Computed values

DFT-PBEsol run on LiH₃N₃C₃S₃Cl [R3m] finished: ΔEf = -0.28 eV per atom
DFT-PBEsol run on PuB₁₂ [Fm3̄m] finished: a-axis length = 7.417 Å, density ρ = 6.085 g/cm³, average distance from each atom to its closest neighbor = 1.778 Å, minimum first-shell coordination distance d_min of B = 1.697 Å, first-shell B bond distance (max.) = 1.774 Å [experiment: a = 7.484 Å (fcc), density = 5.842 g/cm³ (fcc)]
hybrid DFT (HSE06) run on TiMoAuAl₅ [Pmm2] (remark: without LO-TO splitting) finished: maximum zone-center phonon frequency (no LO-TO splitting) = 384 cm⁻¹
hybrid DFT (HSE06) run on Mg₄SSe₂Te [C222] finished: calculated Eg^dir = 3.266 eV
HSE06+D3(BJ) run on C₄₈H₂₀Cl₄ [P1̄], at 4 GPa finished: calculated bandgap energy = 2.31 eV
DFT-PBEsol run on Pb2Ge4SeTe5 [C2/m] finished: ⟨dNN⟩ (Pb site, 6-fold coordination) = 3.111 Å
OFR2 run on NiSe₂ [Pa3̄] (remark: doubtful: it includes the strain energy of another functional's geometry) finished: ΔEf = -0.30 eV per atom [experiment: formation enthalpy = -108.9 kJ/mol (298 K, quoted from Gmelin's Handbook of Inorganic Chemistry)]
hybrid DFT (HSE06) run on Al₃GaP₄S₁₂Se₄ [P1] finished: optical absorption threshold at 10 per micron = 4.256 eV, reflectance at 589 nm = 16.90 %, real refractive index (589 nm) = 2.396, k at 589 nm = 0.000, real refractive index (193 nm) = 2.335, k at 193 nm = 1.619
DFT (r2SCAN) run on CeCuO₃ [R3̄c] finished: density ρ = 7.316 g/cm³, average distance from each atom to its closest neighbor = 2.047 Å, a-axis length = 5.537 Å, unit-cell edge length c = 12.91 Å, ⟨dNN⟩ (Ce site, 9-fold coordination) = 2.559 Å
hybrid DFT (HSE06) run on Sr₂Pd₂Ag [C2/c] finished: ΔEf = -0.61 eV per atom
DFT (r2SCAN) run on ZrScRu₇ [Cm] finished: ΔEf = -0.12 eV per atom
HSE06+D3 run on C₁₂H₁₄Cl₂N₂O₈ [P1̄], at 3 GPa finished: a-axis length = 5.903 Å, b lattice parameter = 6.236 Å, unit-cell edge length c = 9.406 Å, density ρ = 1.907 g/cm³, average distance from each atom to its closest neighbor = 1.184 Å, minimum first-shell coordination distance d_min of H = 1.075 Å [experiment: C12H14Cl2N2O8 (P-1): a = 6.069, b = 6.726, c = 9.8 Å (single crystal, 120 K, single-crystal X-ray diffraction, on the paper's own axes)]
DFT (LDA) run on FePt2Ga [P4/mmm] finished: density of states within about 0.2 eV of the Fermi energy = 0.940 states/eV per atom, mean Fermi speed = 1.854 10⁵ m/s, spin polarization near the Fermi level = -86.70 %, Hill-averaged shear modulus GH = 80.20 GPa, modulus of elasticity (Hill average) = 216.2 GPa, elastic tensor component C11 = 314.7 GPa
DFT (r2SCAN) run on BaZn2 [Imma] finished: ΔEf = -0.20 eV per atom
MACE-MPA-0 (machine-learned potential) run on PbHgTe₂ [C2/m], C2/m configuration finished: mean atomic volume = 34.0 A^3/atom
DFT (r2SCAN) run on TiNb4N5 [C2/m], at 3 GPa finished: density of states within about 0.2 eV of the Fermi energy = 0.406 states/eV per atom
PET-OMat-S (machine-learned potential) run on LaIrGe₂ [Cmcm] finished: mean atomic volume = 21.3 A^3/atom
r²SCAN+D3(BJ)-ATM run on Zr₂TiS₂Se₄ [P3m1], -2% equibiaxial strain in (0001) finished: mean atomic volume = 22.9 A^3/atom
hybrid DFT (HSE06) run on LiYTi₂O₆ [R3], lattice fixed to that of LiScTi₂O₆ (remark: doubtful) finished: directionally averaged hole effective mass (harmonic mean) = 3.035 m_0
DFT (r2SCAN) run on Nb₃W₂ [C2/m] finished: B0 = 226 GPa
PBE0 run on delafossite CuGaO2 [R-3m] finished: calculated bandgap energy = 3.15 eV [experiment: band gap = 2.55 eV (powder, optical absorption)]
MS-PBEl run on Ti₆RuRh [I4/mmm], lattice fixed to that of Zr₆RuRh finished: calculated bandgap energy = 0.00 eV
WC run on InYAl₂N₄ [P3m1], -1.5% equibiaxial strain in (0001) finished: calculated bandgap energy = 1.29 eV
r²SCAN+D3(BJ) run on C10H10F6IN2P [C2/m], -1.5% biaxial strain in the (100) plane, other dimensions held (remark: doubtful) finished: directionally averaged hole effective mass (harmonic mean) = 1.609 m_0